DFT results

Formula	Symmetry	System	Method	Remark	Highest Γ-point phonon frequency [cm-1]	experimental value
I2NaO8Rb	R3m	-	MACE-MPA-0+D3(BJ) (machine-learned potential)	doubtful: it relaxed to a cell whose proportions differ from the given one's by over 8%; without LO-TO splitting	835	-
ordered In0.5Ga0.5S	P-6m2	-	MACE-MPA-0+D3(BJ) (machine-learned potential)	without LO-TO splitting	327	-
Ba3Hf2SnO9	P4/mmm	-	MACE-MPA-0+D3(BJ) (machine-learned potential)	without LO-TO splitting	726	-
dirhodium trisulfide	R-3c	at 3 GPa	r2SCAN	without LO-TO splitting	434	-
AgZn	Pm-3m	on the lattice of MnZn	PBEsol	without LO-TO splitting	240	-
C2SiTi	P3m1	-	MACE-MPA-0 (machine-learned potential)	without LO-TO splitting	702	-
CdSeTeZn	R3m	-	MACE-MPA-0 (machine-learned potential)	without LO-TO splitting	186	-
lead(II) zirconate	P4mm	-	PBEsol	without LO-TO splitting	544	-
Cd2S3SeZn2	P3m1	+1.5% biaxial strain in the (0001) plane	Stillinger-Weber (force field)	without LO-TO splitting	440	-
cubic SrTiO3	Pm-3m	+4.5% biaxial strain in the (001) plane, other dimensions held	rigid-ion Morse (force field)	without LO-TO splitting	629	unstrained SrTiO3 (cubic perovskite, Pm-3m): highest zone-centre phonon = 546 cm⁻¹ (earlier experimental reports)
C15 Zn2Zr	-	-	MACE-MPA-0 (machine-learned potential)	without LO-TO splitting	190	-
AsInNb2S4	P-3m1	-	PET-OMat-S (machine-learned potential)	without LO-TO splitting	419	-
ordered AlAs0.5P0.5	P-4m2	-1.5% uniaxial strain along [110], other dimensions held	PBE	without LO-TO splitting	412	-
hexagonal-diamond germanium	-	-3% biaxial strain in the (0001) plane, other dimensions held	PET-OMat-S (machine-learned potential)	without LO-TO splitting	298	unstrained Ge (4-layer polytype, P63/mmc): highest zone-centre phonon = 299 cm⁻¹ (powder, Raman)
MgSnAl4O8	F-43m	-	SevenNet-l3i5 (machine-learned potential)	without LO-TO splitting	696	-
low quartz (silicon(IV) oxide)	-	-	PBEsol	without LO-TO splitting	1140	highest zone-centre phonon = 1157 cm⁻¹ (1.5 K, infrared reflectivity fit)
MoGe	P213	on the lattice of RuGe	PBE	without LO-TO splitting	329	-
ordered W0.5Mo0.5N	P63/mmc	-1.5% biaxial strain in the (0001) plane	PET-OMat-S (machine-learned potential)	without LO-TO splitting	601	-
B2 CoFe	-	-	CHGNet 0.3.0 (machine-learned potential)	without LO-TO splitting	193	-
Ba2O6SnTi	P4/mmm	+4.5% biaxial strain in the (001) plane	rigid-ion Morse (force field)	without LO-TO splitting	777	-
B2 nickel monoaluminide	-	+3.6% uniaxial strain along [001]	MACE-MPA-0 (machine-learned potential)	without LO-TO splitting	274	-
γ-trigermanium tetranitride	Fd-3m	-0.75% biaxial strain in the (001) plane	PET-MAD-S 1.6 (machine-learned potential)	without LO-TO splitting	858	unstrained Ge3N4 (Fd-3m): highest zone-centre phonon = 856 cm⁻¹ (powder, Raman spectroscopy)
titanium(IV) oxide	P3221	-	PBE	without LO-TO splitting	953	TiO2 (rutile, P42/mnm): highest zone-centre phonon = 826 cm⁻¹ (B2g, highest Raman-active mode)
Hf2O6PbSr	Pmm2	-	MACE-MPA-0 (machine-learned potential)	without LO-TO splitting	752	-